Formula & Symmetry & System & Method & Remark & Result & measured \\
\hline
CdSnO3 & R32 & at 5 GPa & r²SCANh & - & calculated smallest direct gap 2.187 eV & CdSnO3 (Pnma) at ambient pressure: band gap = 3.0 eV (powder) \\
GeTi$_{2}$SnO$_{6}$ & Fm$\bar{3}$m & - & SevenNet-l3i5 (machine-learned potential) & - & bulk modulus 194 GPa & - \\
Sn2ZrTiO6 & Pmm2 & - & r2SCAN meta-GGA & - & volume 13.8 Å³/atom & - \\
cubic cadmium fluoride & - & on the lattice of CaF2 & GW (G₀W₀@PBE) & - & calculated smallest direct gap 6.083 eV & unstrained CdF2 (Fm-3m): smallest direct gap = 8.4 eV \\
vacancy-ordered double perovskite cesium hexachlorostannate & Fm$\bar{3}$m & - & r2SCAN meta-GGA & - & volume 32.0 Å³/atom & volume = 30.78 Å³/atom (diffraction) \\
La$_{3}$Si$_{2}$ & P4/mbm & -1% biaxial strain in the (110) plane & DFT (PBE) & - & volume 27.7 Å³/atom & - \\
cubic Laves phase SrAl$_{2}$ & - & - & r2SCAN meta-GGA & - & energy of formation -0.29 eV/atom & - \\
In2NP & P3m1 & - & r2SCAN meta-GGA & - & lowest optical phonon at the zone centre (negative if imaginary) 61.74 cm⁻¹ & - \\
LaLuAl$_{2}$O$_{6}$ & Pm & - & DFT (PBE) & doubtful: it includes the strain energy of another functional's geometry & energy of formation -2.98 eV/atom & - \\
Cd$_{2}$SeTe & R3m & +1% biaxial strain in the (0001) plane & bond-order (force field) & - & lowest optical phonon at the zone centre (negative if imaginary) 56.43 cm⁻¹ & - \\
GaAlO$_{3}$ & P2$_{1}$ & +0.75% uniaxial strain along [100] & DFT (PBEsol) & - & calculated smallest direct gap 3.280 eV & GaAlO3 (alloy, R-3c): band gap = 6.45 eV (film, XPS energy-loss onset) \\
wurtzite GaN & P63mc & - & PW91 & - & elastic constant C44 85.81 GPa; Poisson's ratio (Hill average) 0.272; Vickers hardness (empirical estimate) 15.03 GPa; longitudinal speed of sound in a polycrystal 7.441 km/s; transverse speed of sound in a polycrystal 4.163 km/s; elastic Debye temperature 600.8 K & C44 = 105 GPa (wurtzite, single crystal, bulk), Poisson's ratio = 0.18 (single crystal, 298 K), microindentation hardness = 10.2 GPa (wurtzite), longitudinal speed of sound = 8 km/s (wurtzite), transverse speed of sound = 4.44 km/s (from the single-crystal elastic constants), Debye temperature = 600 K (298 K) \\
rocksalt aluminum nitride & - & - & PW91 & - & calculated smallest direct gap 5.391 eV & AlN (F-43m): smallest direct gap = 5.93 eV (film, spectroscopic ellipsometry) \\
Bi$_{3}$SbTe$_{6}$ & Pm & -1.5% biaxial strain in the (001) plane & PBE+D3(BJ) & - & energy relative to the unstrained cell 3.098 meV/atom; mean in-plane stress, positive in tension -1.014 GPa & - \\
MoSe2 & - & sheet & HSE06 hybrid DFT & - & calculated smallest direct gap 2.159 eV & - \\
In$_{2}$GaAlO$_{6}$ & P$\bar{6}$m2 & - & DFT (PBEsol) & - & lowest optical phonon at the zone centre (negative if imaginary) 87.22 cm⁻¹; mean electronic relative permittivity 4.232; long-wavelength refractive index (mean over directions) 2.057; birefringence (extraordinary less ordinary index) -0.022 & - \\